Calculated properties

Ge2 Nb1 O8 Sc1 [I-4], neutral germanium monovacancy (site 1 of 2), supercell size: 24 atoms, reference: pure elements
functional: optB88-vdW
remark: doubtful: it includes the strain energy of another functional's geometry
formation enthalpy: 9.5 eV

Al1 Cu1 [R-3m], (11-20) surface, thickness t = 9.6 Å
functional: LDA
average DOS within approximately ±0.2 eV of the Fermi level: 0.375 states/eV per atom

tetragonal zircon BiVO4 [I41/amd], (110) surface, 7.8 Å film
functional: vdW-DF
ionization potential (IP): 7.4 eV

Sb4SeTe5 [P-1], neutral Sb interstitial, 30-atom cell, from the pure elements
functional: PBE+D3(BJ)
remark: doubtful
formation enthalpy: 2.3 eV

HfO2 [P42/nmc]
functional: PET-MAD-S 1.6 (machine-learned potential)
cell volume per atom: 11 Å3/atom
observed: HfO2 (P21/c): volume = 11.53 Å³/atom (diffraction)

Nb1 O6 Sr2 Ti1 [I4/m], scandium at the strontium position, 1 of 6 replaced
functional: PET-MAD-S 1.6 (machine-learned potential)
energy of substitution: 1.6 eV

ZrTiN2O [Cc], (010) surface, 8.1 Å film
functional: GGA-PBEsol
remark: doubtful: it includes the strain energy of another functional's geometry
γ_surf: 1.4 J m-2

Ni1 Pt1 Zn2 [Pmmm], (110) surface, thickness t = 10.7 Å
functional: r²SCAN
WF: 4.9 eV

As1 Cu3 P1 [Pmm2]
functional: GGA-PBE
average DOS within approximately ±0.4 eV of the Fermi level: 0.528 states/eV per atom

Al3 Zn2 [C2/m], (001) surface, thickness t = 6.0 Å
functional: GGA-PBEsol
WF: 4.3 eV

ZrTi5N6 [P-3m1], neutral N vacancy (site 1 of 3), 48-atom cell, from the pure elements
functional: PET-OMAD-S (machine-learned potential)
formation enthalpy: 3.0 eV

beta-trisilicon tetranitride, cerium at the silicon position, 1 of 12 replaced
functional: GGA-PBEsol
unit-cell edge length a: 7.812 Å
lattice parameter c: 2.979 Å
average bond length at the dopant site (4 nearest neighbors): 2.118 Å
relative change in volume per atom: 6.365 %

Al1 In2 P3 [Imm2], (100) surface, thickness t = 8.1 Å
functional: GGA-PBEsol
average distance from each atom to its closest neighbor: 2.410 Å
film thickness measured between the outermost atomic centers: 6.599 Å
minimum interatomic distance: 2.330 Å

Bi1 Na1 S1 Se1 [R3m]
functional: GGA-PBEsol
remark: without LO-TO splitting
ω_max(Γ): 223 1/cm

Cu1 H2 [P42/mnm], (100) surface, thickness t = 10.4 Å
functional: LDA
γ_surf: 0.2 J m-2

Ge1 N4 Sn2 [P21/m]
functional: PET-MAD-S 1.6+D3(BJ) (machine-learned potential)
vL (polycrystal): 5.813 km/s
transverse elastic wave velocity in the polycrystal: 2.660 km/s
elastic-constant Debye temperature TD: 360.9 K

Cd1 Pb1 Pt1 [P4/nmm]
functional: GGA-PBE
arithmetic mean of the Voigt and Reuss shear moduli: 16.03 GPa
Young's modulus (Voigt–Reuss–Hill average): 44.77 GPa
C11: 98.41 GPa
C12: 61.87 GPa
C13: 56.79 GPa
C33: 97.86 GPa

Mo3 Te3 Tl1 [P63/m], neutral interstitial carbon, 28-atom supercell
functional: LAK
largest local magnetic moment (spin contribution): 0.218 μB

NbO2 (niobium(IV) oxide) [I41/a], neutral niobium monovacancy, 24-atom simulation cell, Nb-rich chemical potentials
functional: PET-OMat-S (machine-learned potential)
formation enthalpy: 2.6 eV

ScTaO4 (scandium orthotantalate) [Pc]
functional: GGA-PBEsol
formation enthalpy: -3.3 eV/atom

I1 P1 Zn2, silicon at the phosphorus position in a sheet, 1 of 9 replaced
functional: GGA-PBE
unit-cell edge length a: 4.089 Å
height difference Δz between the highest and lowest atoms: 4.178 Å
average bond length at the dopant site (4 nearest neighbors): 2.388 Å
change in the in-plane area per atom: -0.117 %

CuAu-type MgIn, (110) surface, thickness t = 6.9 Å
functional: GGA-PBEsol
remark: doubtful: it includes the strain energy of another functional's geometry
γ_surf: 0.7 J m-2

Hf1 O8 Si2 Sn1 [Cm]
functional: r²SCAN
electron band mass: 0.50 mₑ

ordered Si1.5Ge0.5C [P3m1], antimony at the germanium position, 1 of 4 replaced
functional: PBE+D3(BJ)
remark: doubtful
energy of substitution: 1.9 eV